crystal	space group	experimental value	functional	bulk modulus [GPa]
hexagonal KNi2In9	P6/mmm, hexagonal	-	r2SCAN meta-GGA	51
orthorhombic ScAlB4	Cmmm, orthorhombic	-	r2SCAN meta-GGA	192
trigonal Li15Mg9Pd11AgSn12	P3m1, trigonal	-	r2SCAN+rVV10	77
SrGa2O4	P21	-	r2SCAN meta-GGA	73
cubic lutetium dodecaboride (LuB12)	Fm-3m, cubic	bulk modulus 224.9 GPa (experimental value quoted from Czopnik et al.)	r2SCAN meta-GGA	225
monoclinic Cs2S2O5	P21/m, monoclinic	-	r2SCAN+rVV10	23
rhombohedral silicon(IV) oxide (SiO2)	R-3c, rhombohedral	SiO2 (rutile type, P42/mnm): bulk modulus 313 GPa (single crystal, single-crystal XRD compression)	r2SCAN meta-GGA	139
hexagonal ThAsH	P-6m2, hexagonal	-	r2SCAN meta-GGA	108
cubic CuCd	Pm-3m, cubic	-	r2SCAN+rVV10	111
tetragonal Zr2(BO4)(AsO4)	I-4m2, tetragonal	-	r2SCAN meta-GGA	217
NaNiO2	Pmmn	NaNiO2 (monoclinic Jahn-Teller distorted layered, C2/m): bulk modulus 119.6 GPa (290 K, high-pressure neutron powder diffraction)	r2SCAN+U	117
rhombohedral LiGeS2	R-3m, rhombohedral	-	r2SCAN meta-GGA	59